Crystal & Symmetry & measured & Method & Average volume per atom [Å^3/atom] \\
\hline
GaInTe$_{2}$ & C2/c, No. 15 & - & r2SCAN+rVV10 & 33.1 \\
CdAuZr & Pnma, No. 62 & - & DFT-r2SCAN & 20.2 \\
Mo$_{3}$AlSi$_{2}$ON$_{8}$H$_{3}$ & Cm, No. 8 & - & r2SCAN+D4 & 9.6 \\
AlSc$_{3}$Mn$_{2}$O$_{8}$ & P4$_{3}$32, No. 212 & - & r2SCANh & 11.6 \\
m-MgB$_{12}$C$_{2}$ & - & - & DFT-r2SCAN & 7.4 \\
α-CoNaO$_{2}$ & - & - & DFT-HSE06 & 9.3 \\
Er$_2$K$_3$RhS$_6$ & C2/m, monoclinic & - & DFT-r2SCAN & 23.5 \\
GeSi$_{3}$ & I-42d, No. 122 & - & DFT-HSE06 & 20.7 \\
PbCdO2 & C2/c & - & DFT-r2SCAN & 17.0 \\
InBi$_{3}$O$_{6}$ & R-3, No. 148 & - & r2SCAN+rVV10 & 16.2 \\
AcSb & Fm-3m, No. 225 & - & r2SCAN+rVV10 & 38.8 \\
InAlP$_{2}$O$_{8}$ & C2/m, No. 12 & - & DFT-r2SCAN & 10.8 \\
Li13InNb14O28 & P3 & - & DFT-r2SCAN & 9.8 \\
Mo$_{13}$PdS$_{26}$ & P-1, No. 2 & - & HSE06+D3 & 17.1 \\
Y7IrO12 & R-3 & - & DFT-HSE06 & 14.1 \\
Pd$_{2}$V$_{2}$N & R-3m, No. 166 & - & DFT-r2SCAN & 12.3 \\
MgCa$_{2}$Li$_{4}$Si$_{2}$N$_{6}$ & C2/m, No. 12 & - & HSEsol & 10.4 \\
Cu3O4 & C2/c & - & r2SCAN+U+rVV10 & 10.6 \\
Sc6Hf2Zr & Amm2 & - & DFT-PBEsol & 22.8 \\
Rh4Pd4Zn6Te & P4mm & - & DFT-r2SCAN & 14.7 \\
ZrAg$_{2}$O$_{3}$ & C2/m, No. 12 & - & DFT-HSE06 & 15.3 \\
CdLu$_{2}$S$_{4}$ & Fd-3m, No. 227 & volume = 23.41 Å³/atom (diffraction) & DFT-r2SCAN & 24.2 \\
Al$_{6}$Co$_{8}$Sr$_{2}$LiSi$_{2}$ & P4/mmm, No. 123 & - & DFT-r2SCAN & 15.4 \\
Be$_{13}$C$_{5}$N$_{2}$ & P4/mmm, No. 123 & - & r2SCANh & 7.2 \\